Simulation summary

According to DFT-r2SCAN, a F-on-O substitution (F<sub>O</sub>) in cubic YAgPd<sub>6</sub>O<sub>8</sub> (No. 200) (1 of 16 replaced) has an a of 5.801 Å, a mean distance between the dopant and its 3 nearest neighbours of 2.140 Å and a change in average atomic volume of 1.299 %. According to DFT-r2SCAN, the (11-20) rhombohedral RhTeS<sub>2</sub> surface (No. 166) (3.5 Å thick film) has a work function Φ of 5.17 eV. According to DFT-HSE06, the (10-10) rhombohedral PtAl<sub>4</sub>Si surface (No. 166) (3.7 Å thick film) (remark: doubtful: it includes the strain energy of another functional's geometry) has a surface energy γ of 1.38 J/m2. At the DFT-r2SCAN level, a neutral O vacancy (site 3 of 3) in SrVP2O8 (C2/m) (48-atom cell) shows a net spin magnetic moment per cell of 4 μ_B and a largest on-site spin moment of 0.858 μ_B. At the DFT-r2SCAN level, tetragonal La<sub>2</sub>Au<sub>2</sub>Al (No. 127) shows a volume per atom of 25.9 Å3/atom. According to WC, a Ca-on-Sr substitution (Ca<sub>Sr</sub>) (next to 6 Au and 12 Pd) in orthorhombic Sr<sub>2</sub>Pd<sub>5</sub>Au<sub>5</sub> (No. 47) (1 of 4 replaced) (remark: doubtful: it includes the strain energy of another functional's geometry) has an energy of substitution of 0.22 eV. At the DFT-HSE06 level, tetragonal Mn<sub>2</sub>AlZn (No. 123) (remark: doubtful) shows a volume per atom of 15.5 Å3/atom. According to r2SCAN+D3(BJ)-ATM, the (001) surface of Ru6Al5P (Immm) (12.5 Å film) (remark: doubtful: it includes the strain energy of another functional's geometry) has a surface energy γ of 2.72 J/m2. According to r2SCAN+rVV10, a neutral Hf vacancy (site 3 of 3) in Hf5Co4Pd (P4/mmm) (40-atom cell, from the pure elements) (remark: doubtful: it includes the strain energy of another functional's geometry) has a formation energy of 2.75 eV. At the r2SCAN+SOC level, the (10-10) hexagonal Sc<sub>2</sub>InN surface (No. 194) (14.0 Å thick film) (remark: doubtful: it includes the strain energy of another functional's geometry) shows a surface energy γ of 1.76 J/m2. According to DFT-PBEsol, the (10-10) surface of Ti2PtAl3 (P63/mmc) (8.9 Å film) has a DOS within ~0.2 eV of E<sub>F</sub> of 0.931 states/eV per atom, a DOS spin polarization near E<sub>F</sub> of -13.06 % and a largest on-site spin moment of 0.445 μ_B. According to HSE06+D3(BJ), a Pb-on-Te substitution (Pb<sub>Te</sub>) in hexagonal gallium telluride (No. 194) (1 of 16 replaced) has a calculated energy gap between occupied and unoccupied states of 0.000 eV. According to DFT-r2SCAN, monoclinic HgZn<sub>2</sub>S<sub>3</sub> (No. 4) has an a of 3.898 Å, a cell parameter along the b axis of 6.399 Å and a length of lattice vector c of 10.53 Å. At the DFT-PBEsol level, La2AgAl7 (P4mm) shows a DOS within ~0.4 eV of E<sub>F</sub> of 0.397 states/eV per atom. At the DFT-r2SCAN level, the (110) tetragonal Ti<sub>2</sub>VSn surface (No. 123) (7.0 Å thick film) shows a DOS within ~0.2 eV of E<sub>F</sub> of 1.144 states/eV per atom. At the DFT-HSE06 level, tetragonal LaCu<sub>4</sub>P<sub>3</sub> (No. 123) shows a DOS within ~0.4 eV of E<sub>F</sub> of 0.255 states/eV per atom. According to rev-vdW-DF2, the (001) monoclinic Pd<sub>5</sub>Ag<sub>2</sub> surface (No. 15) (10.7 Å thick film) (remark: doubtful: it includes the strain energy of another functional's geometry) has a surface energy γ of 1.77 J/m2. According to Stillinger-Weber (force field), CdZnTe2 (I-42d) has a bulk elastic modulus of 48 GPa. At the DFT-r2SCAN level, HfTi2N2 (Immm) shows an a of 3.116 Å, a cell parameter along the b axis of 4.108 Å, a length of lattice vector c of 9.611 Å, a ρ<sub>calc</sub> of 8.159 g/cm^3, a ⟨d<sub>NN</sub>⟩ of 2.098 Å and a minimum distance between any two atoms of 2.067 Å. According to HISS, the (11-20) rhombohedral KTlO<sub>2</sub> surface (No. 166) (3.4 Å thick film) has an ionisation energy of 5.78 eV. At the DFT-r2SCAN level, a Ga-on-Au substitution (Ga<sub>Au</sub>) in tetragonal HfAuAg (No. 129) (1 of 8 replaced) shows an a of 3.438 Å, a length of lattice vector c of 9.454 Å, a mean distance between the dopant and its 14 nearest neighbours of 3.071 Å and a change in average atomic volume of -0.342 %. According to MACE-MPA-0 (machine-learned potential), Mn substituting for Ta (3-fold site) in Ta2NbMoC3 (R3m) (1 in 8) has an energy of substitution of 0.82 eV. At the DFT-r2SCAN level, the (10-10) surface of PtNi3 (R-3m) (5.3 Å film) shows a net magnetization of 0.76 Bohr magnetons per atom. At the DFT-r2SCAN level, hexagonal Fe<sub>3</sub>Pb<sub>2</sub>Ge (No. 187) shows a net magnetization of 1.18 Bohr magnetons per atom. At the HISS level, the (110) cubic K<sub>2</sub>NaIrH<sub>6</sub> surface (No. 225) (8.5 Å thick film) shows an ionisation energy of 5.51 eV. At the DFT-r2SCAN level, Al3BNP3 (P1) shows a volume per atom of 15.6 Å3/atom. At the DFT-PBEsol level, a Ga-on-Fe substitution (Ga<sub>Fe</sub>) in rhombohedral LiLa<sub>2</sub>FeO<sub>6</sub> (No. 148) (1 of 4 replaced) (remark: not the ground state) shows a net spin magnetic moment per cell of 11 μ_B and a largest on-site spin moment of 2.209 μ_B. At the DFT-PBEsol level, the (100) orthorhombic GaAl<sub>2</sub>As<sub>3</sub> surface (No. 31) (8.0 Å thick film) shows a surface energy γ of 0.76 J/m2. At the DFT-HSE06 level, the (11-20) rhombohedral GdCuO<sub>2</sub> surface (No. 166) (7.2 Å thick film) shows a conduction band minimum below the vacuum level of 1.40 eV. According to DFT-r2SCAN, ErV2Ga4 (I4/mmm) has a volume per atom of 15.9 Å3/atom. As measured, it has a volume of 16.22 Å³/atom (diffraction). At the DFT-r2SCAN level, an Al-on-Mg substitution (Al<sub>Mg</sub>) (13-fold site) in hexagonal Mg<sub>6</sub>CoSn<sub>2</sub> (No. 189) (1 of 18 replaced) shows a DOS within ~0.4 eV of E<sub>F</sub> of 0.404 states/eV per atom. According to DFT-r2SCAN, rhombohedral Cs<sub>4</sub>SSe (No. 166) has an a of 5.869 Å and a length of lattice vector c of 28.79 Å.